First-principles data

Ga3 Mg1 Pt1 (I4mm, no. 107)
functional: r²SCAN
a: 3.823 Å
lattice constant c: 12.08 Å

Ca1 Cd1 O2 (P4/mmm, no. 123)
functional: HSE06
computed band gap E_g: 0.00 eV
measured: Cd0.5Ca0.5O (alloy, Fm-3m): optical gap = 2.83 eV

Ca2 In1 Pd4 Sn1(10-10) surface (P-3m1, no. 164), 3.9 Å thick film
functional: HSE06
remark: doubtful
D(E) averaged from about 0.2 eV below to about 0.2 eV above E_F: 0.494 states/eV per atom

As1 Ba2 Cu1 O1 (P21/m, no. 11)
functional: HSE06
volume: 24.7 Å³ per atom

21R-SiC (R3m), Br substituting for C (site 1 of 7), 14.3% Br
functional: HSE06
computed HOMO-LUMO energy gap ΔE_HL: 0.000 eV

Al1 Ge1 Te3 (P-31m, no. 162), atomically thin sheet, 2 ML
functional: HSE06+D3
computed E_g (direct): 1.920 eV
direction-averaged hole mass m_h (harmonic mean): 0.235 m0

Co5 Se8 (I-4m2, no. 119), neutral Se antisite on the Co site (4-fold site), 26-atom supercell
functional: HISS
D(E) averaged from about 0.4 eV below to about 0.4 eV above E_F: 0.203 states/eV per atom

HfZr3Ti4Ge4 (Amm2)
functional: SG4
D(E) averaged from about 0.4 eV below to about 0.4 eV above E_F: 0.944 states/eV per atom

Pb4 S5 Sn1(100) surface (I4/m, no. 87), 18.6 Å thick film
functional: HISS+SOC
remark: doubtful: the cells may differ in a second way, such as a distortion that only some of them made, so their differences needn't come from the stated change
electron affinity (EA): 3.63 eV

Al1 Ga3 N1 P3 (Pmm2, no. 25), Si atom occupying a Ga lattice site (site 3 of 3), 1/12 substitution
functional: r²SCAN
substitution energy E_sub: 1.20 eV

high-temperature barium metasilicate, S atom occupying an O lattice site (site 2 of 3), 1/24 substitution
functional: LDA
remark: doubtful: it includes the strain energy of another functional's geometry
substitution energy E_sub: 3.36 eV

Al4 As3 Ga2 P3 (P3m1, no. 156), Ge atom occupying a Ga lattice site (site 1 of 2), 1/8 substitution
functional: r²SCAN
remark: doubtful: the moment doesn't fit the electron count, so bands are partly filled on this k-mesh
total spin moment per cell: 0.556 Bohr magnetons
maximum atom-resolved spin moment: 0.084 Bohr magnetons

NbRhAu (I4mm)
functional: PET-MAD-S 1.6 (machine-learned potential)
remark: doubtful: the cell is unstable against strain in DFT
stiffness matrix element C11: 221.1 GPa
stiffness matrix element C12: 222.9 GPa
stiffness matrix element C13: 132.8 GPa
stiffness matrix element C33: 246.9 GPa
stiffness matrix element C44: 66.14 GPa

In4 Pd2 Sc3 (P-6, no. 174), neutral Pd antisite on the Sc site, pure-element reservoirs, 27-atom supercell
functional: PBEsol
E_form: 1.39 eV

As3 Sb3 Sc10 (P-62m, no. 189), Sn atom occupying an As lattice site, 1/6 substitution
functional: r2SCAN+SOC
remark: doubtful: it includes the strain energy of another functional's geometry
substitution energy E_sub: 1.09 eV

Sc4PAsBi2 (P2/m), neutral Sc vacancy (next to 2 As, 3 Bi and 1 P), 32-atom cell
functional: HSEsol
D(E) averaged from about 0.4 eV below to about 0.4 eV above E_F: 0.243 states/eV per atom